DFT results

crystal, space group, case, lab value, theory, remark, result
Co3Cu3Sn2, Pmm2, -, -, PBEsol, -, unit-cell parameter a 4.239 Å; b-axis lattice constant 5.316 Å; lattice parameter c 4.594 Å; theoretical density 9.700 g/cm3; mean nearest-neighbour distance 2.531 Å; shortest bond length from Cu to its first coordination sphere 2.470 Å
In2GaSb3, Imm2, uniaxial strain ε = +2.4% along [100], -, HSE06, -, computed energy band gap 0.35 eV
PdPt3SiGe3, Pm, -1.5% equibiaxial strain in (001), -, r²SCAN, -, DOS near EF (about ±0.2 eV) 0.287 states/eV per atom; strain energy Es 5.532 meV atom⁻¹; half-trace of the in-plane stress tensor (compression negative) -3.455 GPa
SnW2MoS8, P3m1, uniaxial strain ε = -2% along [11-20], -, GFN1-xTB (tight binding), doubtful: it relaxed to a cell whose proportions differ from the given one's by over 8%, computed lowest direct bandgap 0.926 eV
ordered Ta0.25Nb0.75C, Pmmm, uniaxial strain ε = +3% along [001], -, r²SCAN, -, unit-cell parameter a 3.138 Å; b-axis lattice constant 4.453 Å; lattice parameter c 6.523 Å; theoretical density 9.250 g/cm3; mean nearest-neighbour distance 2.226 Å; shortest bond length from Nb to its first coordination sphere 2.226 Å
ordered HfSi0.5Ge0.5, Pmmm, -, -, PBE, -, bulk modulus B0 117 GPa
β-cristobalite SiO2, Fd-3m, uniaxial strain ε = +3.6% along [001], "unstrained SiO2 (P42/mnm): optical gap 8.75 eV (single crystal, 290 K, optical absorption threshold)", GW (G₀W₀@PBE), -, computed lowest direct bandgap 8.434 eV
Cd3S2Se, I-4m2, -, -, PBEsol, -, GH 16.67 GPa; aggregate Young's modulus Y (VRH) 45.66 GPa; elastic stiffness c11 86.56 GPa; elastic stiffness c12 36.71 GPa; elastic stiffness c13 52.32 GPa
ordered Ba0.5Sr0.5Ga4, C2/m, -, -, PBE, -, mean atomic volume 22.7 Å3/atom
SiC4, R3m, +1% equibiaxial strain in (0001), -, PBE, -, mean atomic volume 7.7 Å3/atom
Er3Tb5Co2Pb2, F-43m, -, -, PBE, -, unit-cell parameter a 13.60 Å
InCrV2O8, C2/m, -2% equibiaxial strain in (001), -, PBE, -, magnetic moment 0.25 μB/atom
ScInN2, R-3m, -, -, RPBE, -, mean atomic volume 12.6 Å3/atom
YNi2B2C, I4/mmm, +1.5% equibiaxial strain in (110), -, MACE-MPA-0 (machine-learned potential), -, strain energy Es 5.416 meV atom⁻¹; half-trace of the in-plane stress tensor (compression negative) 5.176 GPa
GaAl2As3, P3m1, -, -, PBE, -, mean atomic volume 23.6 Å3/atom
HfZr2SiO8, C222, -, -, PBEsol, -, ΔHf -3.27 eV per atom